First-principles data

According to HSE06+D3(BJ), trigonal TiVTaS6 (P3m1, No. 156) has an atomic volume of 17 Å³/atom. According to AM05, orthorhombic AuCuZn2 (Pmmn, No. 59) has an atomic volume of 14 Å³/atom. Experiment gives AuCuZn2 (Fm-3m) a volume of 14.38 Å³/atom (diffraction). According to PET-OMat-S (machine-learned potential), orthorhombic ordered Hg0.75Zn0.25S (Amm2, No. 38) (at 2 GPa) has an atomic volume of 24 Å³/atom. At the vdW-DF2 level, tetragonal GaAl2As3 (I-4m2, No. 119) (at 3 GPa) shows an atomic volume of 24 Å³/atom. According to r2SCAN meta-GGA, tetragonal Mg2LiInS4 (I-42m, No. 121) has an atomic volume of 23 Å³/atom. According to B3PW91, orthorhombic K2PdO2 (Immm, No. 71) has an atomic volume of 17 Å³/atom. At the HISS level, AlPt3 (Pm-3m) shows an atomic volume of 14 Å³/atom. At the HSE06 hybrid DFT level, monoclinic PbSiGe2 (C2/m, No. 12) shows an atomic volume of 26 Å³/atom. According to DFT (PBEsol), orthorhombic B2Se3 (Cmc2_1, No. 36) has an atomic volume of 17 Å³/atom. According to DFT (PBEsol), cubic TiNH (F-43m, No. 216) has an atomic volume of 8 Å³/atom. According to rVV10, hexagonal RbKHgP (P6_3mc, No. 186) has an atomic volume of 32 Å³/atom. According to SevenNet-0 (machine-learned potential), PbFCl-type GdOCl has an atomic volume of 18 Å³/atom. According to DFT (PBEsol), RuTe2 (Pa-3) (at 2 GPa) has an atomic volume of 22 Å³/atom. In experiments on RuTe2 (Pa-3) at ambient pressure, the volume is 21.75 Å³/atom (diffraction). At the HISS level, tetragonal KAg2SbSe4 (I-42m, No. 121) shows an atomic volume of 29 Å³/atom. At the DFT-LDA level, PdGeTe4 (P2/m) shows an atomic volume of 25 Å³/atom. At the DFT (PBEsol) level, TiMo2Si6 (C222) shows an atomic volume of 13 Å³/atom. At the TM level, tetragonal TaVGe (P4/nmm, No. 129) shows an atomic volume of 15 Å³/atom. At the r2SCAN+rVV10+SOC level, trigonal Ga2Al4N3As3 (P3m1, No. 156) shows an atomic volume of 16 Å³/atom. At the PET-OMAD-S (machine-learned potential) level, SrMg3S4 (P4/mmm) shows an atomic volume of 20 Å³/atom. According to DFT-LDA, Ti2MoNi (P4/mmm) has an atomic volume of 14 Å³/atom. According to r2SCAN meta-GGA, tetragonal MgMnNi4Au2N2 (I4/mmm, No. 139) (remark: not the ground state) has an atomic volume of 12 Å³/atom. At the DFT (PBEsol) level, epsilon-Au3In (-2% uniaxial strain along [001]) shows an atomic volume of 18 Å³/atom. In experiments on unstrained Au3In (Pmmn), the volume is 17.98 Å³/atom (diffraction). According to DFT (PBEsol), tetragonal Pd4S (P-42_1c, No. 114) has an atomic volume of 14 Å³/atom. According to r2SCAN-L, Y2Au2Te (Amm2) has an atomic volume of 27 Å³/atom. At the DFT (PBEsol) level, orthorhombic GaAl4P2As3 (Imm2, No. 44) shows an atomic volume of 22 Å³/atom. At the DFT (PBEsol) level, rhombohedral Zn2Ga3AlO8 (R-3m, No. 166) shows an atomic volume of 10 Å³/atom. According to r2SCAN meta-GGA, cubic NbC (Pm-3m, No. 221) has an atomic volume of 14 Å³/atom. Experiment gives NbC (Fm-3m) a volume of 11.16 Å³/atom (diffraction). According to r2SCAN meta-GGA, rhombohedral Cd4SSeTe2 (R3m, No. 160) (+1% biaxial strain in the (0001) plane) has an atomic volume of 31 Å³/atom. At the PET-OMAD-S (machine-learned potential) level, tetragonal BaAg2Sn2 (I4/mmm, No. 139) (-1.5% biaxial strain in the (100) plane) shows an atomic volume of 26 Å³/atom. When unstrained BaAg2Sn2 (I4/mmm) is measured, the volume is 26.26 Å³/atom (diffraction). At the r2SCAN+rVV10 level, monoclinic Sn2Hg2STe2Se (Pm, No. 6) shows an atomic volume of 27 Å³/atom. At the DFT-LDA level, tetragonal SiAs (I4mm, No. 107) shows an atomic volume of 18 Å³/atom. According to r2SCAN meta-GGA, Ag8Al (I4/mmm) (+1.5% biaxial strain in the (110) plane) has an atomic volume of 17 Å³/atom.